First-principles data

Experiment gives unstrained Cd (P63/mmc) a volume of 21.59 Å³/atom (diffraction).
Task: estimate the MACE-MPA-0 (machine-learned potential) result for hcp Cd (P63/mmc) (+2% biaxial strain in the (0001) plane).
Answer: cell volume per atom 22.6 Å^3/atom

Experimentally, RbNbO3 (Amm2) has a volume of 13.63 Å³/atom (300 K, diffraction).
Task: estimate the DFT (PBEsol) result for orthorhombic perovskite RbNbO3.
Answer: cell volume per atom 13.4 Å^3/atom

Q: What does GW (G0W0@PBE) give for trigonal MgCdPI (P3m1) (ε_biax = +1% in the (0001) plane)?
A: The theoretical minimum direct band gap is 1.114 eV.

Task: estimate the PBE0@PBE result for trigonal GeBiSb3Te7 (P3m1) (uniaxial ε_[1-100] = -2.4%, ε⊥ = 0) (remark: doubtful: the step to a band edge, which was taken from another method's bands, may not hold here).
Answer: theoretical band-gap energy 0.66 eV